{"formula": "Ti3VO8", "sg": "Cm", "xc": "PBE", "theoretical band gap [eV]": 0.33}
{"formula": "CuAl2S4", "case": "Al-site Sn (4-fold site) in a sheet, 1 in every 8 substituted", "xc": "PBEsol", "lattice parameter a [Å]": 3.557, "thickness between the outermost atoms [Å]": 9.519, "average distance from the impurity site to the 4 nearest atoms [Å]": 2.591, "areal strain based on area per atom [%]": 0.281}
{"formula": "(11-20) CdHgSeTe surface", "sg": "P3m1", "case": "6.8 Å slab", "xc": "r2SCAN", "theoretical band gap [eV]": 1.66}
{"formula": "ZrO2", "sg": "Pca21", "case": "(010) surface, 15.3 Å film", "xc": "r2SCAN", "theoretical band gap [eV]": 3.89, "experimental value": "bulk ZrO2 (P21/c): band gap = 5.5 eV"}
{"formula": "MgAu2PbSn2", "sg": "R3m", "case": "Sn-site Ge (3-fold site), 25% Ge doping", "xc": "r2SCAN", "DOS near EF (about ±0.4 eV) [states/eV per atom]": 0.386}
{"formula": "TaMoS2Se2", "sg": "Cm", "case": "nanosheet, 2 monolayers", "xc": "LDA", "DOS near EF (about ±0.2 eV) [states/eV per atom]": 0.544}
{"formula": "In2AlGaP3As", "sg": "Pmm2", "xc": "r2SCAN", "highest phonon frequency at q = 0 for the cell used in the calculation [cm^-1]": 393.5, "excess enthalpy over a mechanical mixture of Pmm2 In2Al2P3As and Pmm2 In2Ga2P3As [meV per atom]": 4.205}
{"formula": "costibite CoSbS", "case": "Co-site Ga, 1 in every 8 substituted", "xc": "PET-OMat-S (machine-learned potential)", "energy of substitution [eV]": 1.31}
{"formula": "(11-20) Ga2NAs surface", "sg": "P3m1", "case": "3.6 Å slab", "xc": "RPBE", "valence band maximum below the vacuum level [eV]": 5.19}
{"formula": "(010) orthorhombic CaF2 surface", "case": "7.1 Å slab", "xc": "HSEsol", "theoretical band gap [eV]": 8.46, "experimental value": "bulk CaF2 (Fm-3m): band gap = 12.0 eV"}
{"formula": "BiSb3SeTe5", "sg": "Cm", "case": "neutral Se on the Sb site (site 2 of 3), supercell size: 30 atoms, reference: pure elements", "xc": "LDA", "defect formation enthalpy ΔHf [eV]": 1.23}
{"formula": "PbSi2Ge3", "sg": "I-4m2", "xc": "PET-OMAD-S (machine-learned potential)", "volume per atom [Å³ per atom]": 24.3}
{"formula": "Mo2S3Se", "case": "nanosheet", "xc": "PBEsol", "mh* (harmonic average over directions) [m0]": 0.590}
{"formula": "Fe3CoPdNi", "sg": "P4mm", "case": "Fe-site Al (site 5 of 6), 16.7% Al doping", "xc": "r2SCAN", "DOS near EF (about ±0.4 eV) [states/eV per atom]": 0.638, "spin polarization around the Fermi energy [%]": -57.14, "M_tot per cell [μ_B]": 19.81, "largest atomic spin magnetic moment [μ_B]": 3.156}
{"formula": "(010) Cu3Al surface", "sg": "P2_1/m", "case": "4.0 Å slab", "xc": "r2SCAN", "remark": "doubtful", "DOS near EF (about ±0.2 eV) [states/eV per atom]": 0.358}
{"formula": "wurtzite ZnO", "sg": "P63mc", "case": "neutral Zn vacancy, 36-atom cell, Zn-rich", "xc": "r2SCAN", "remark": "doubtful: it includes the strain energy of another functional's geometry", "defect formation enthalpy ΔHf [eV]": 6.02}
{"formula": "SrCu2Sb2", "sg": "P4/nmm", "xc": "optB88-vdW", "theoretical band gap [eV]": 0.00, "experimental value": "band gap = 0 eV (a metal, no gap)"}
{"formula": "(100) WMo3N2 surface", "sg": "Imm2", "case": "8.4 Å slab", "xc": "MACE-MPA-0 (machine-learned potential)", "surface energy [J/m^2]": 2.01}
{"formula": "TaSiC2", "sg": "P3m1", "case": "P substituting for C (site 1 of 6), 1 in 24", "xc": "r2SCAN", "energy of substitution [eV]": 0.50}
{"formula": "Sc2Ga2AlN5", "sg": "R-3m", "xc": "optB86b-vdW", "theoretical maximum gap around the Fermi energy [eV]": 1.188, "theoretical energy separation between the highest filled and lowest empty states [eV]": 1.188}
{"formula": "Ruddlesden–Popper Ba3Zr2O7", "case": "neutral vacancy on the O sublattice (site 2 of 3), supercell size: 24 atoms, reference: pure elements", "xc": "PBEsol", "defect formation enthalpy ΔHf [eV]": 6.41}
{"formula": "YNbO4", "sg": "P2/c", "case": "neutral H interstitial, 24-atom cell", "xc": "PBE", "remark": "doubtful", "largest atomic spin magnetic moment [μ_B]": 0.282}
{"formula": "Mo2STe3", "sg": "P-3m1", "case": "P substituting for S, 16.7% P", "xc": "LAK", "remark": "doubtful", "M_tot per cell [μ_B]": 0.125, "largest atomic spin magnetic moment [μ_B]": 0.026}
{"formula": "(001) rock-salt SnSe surface", "case": "6.0 Å slab", "xc": "PBE", "electron affinity [eV]": 3.29, "experimental value": "SnSe (orthorhombic (GeS-type, Pnma)): electron affinity = 4.03 eV ((100) face, photoemission plus optical absorption)"}
{"formula": "(11-20) BaCuP surface", "sg": "P6_3/mmc", "case": "6.3 Å slab", "xc": "PW91", "theoretical band gap [eV]": 0.34}
{"formula": "CoNiB", "sg": "Ima2", "case": "(010) surface, 9.8 Å film", "xc": "PBEsol", "magnetization M [μB per atom]": 0.17}
{"formula": "Hf2Ta3C5", "sg": "R-3m", "xc": "PET-OMat-S (machine-learned potential)", "B0 [GPa]": 277}
{"formula": "Sn3SiC4", "sg": "P-43m", "xc": "r2SCAN+D3(BJ)", "theoretical maximum gap around the Fermi energy [eV]": 1.965, "theoretical energy separation between the highest filled and lowest empty states [eV]": 1.965}
{"formula": "(11-20) GeSiC surface", "sg": "P3m1", "case": "8.3 Å slab", "xc": "PBE", "DOS near EF (about ±0.2 eV) [states/eV per atom]": 0.261}
{"formula": "WSTe", "sg": "R3m", "case": "nanosheet, 1-layer", "xc": "r2SCAN+rVV10", "remark": "doubtful: it includes the strain energy of another functional's geometry", "formation energy per atom [eV/atom]": -0.37}
{"formula": "MoSTe", "sg": "Cm", "case": "nanosheet, 2 monolayers", "xc": "PET-OMAD-S+D3(BJ) (machine-learned potential)", "cleavage energy [J/m^2]": 0.91}
{"formula": "rhombohedral Bi2Se3", "sg": "R-3m", "case": "sheet, 2 layers", "xc": "PBE", "electron affinity [eV]": 5.08}